1. Br₂Fe (#164): DFT (r2SCAN) formation energy from the elements -0.72 eV atom⁻¹; vs expt.: formation enthalpy = -249.78 kJ/mol, or -0.86293 eV/atom
2. beta-CN₂Sr, at the r²SCAN equilibrium geometry: mBJ calculated direct gap Eg^dir 5.65 eV
3. Fe₃Y (#166): RPBE magnetic moment 1.51 μB per atom; vs expt.: saturation moment per atom = 1.31 μB
4. Na2Ti2Sb2O (I4/mmm): DFT (r2SCAN) c 16.461 angstrom; vs expt.: a = 4.144, c = 16.561 Å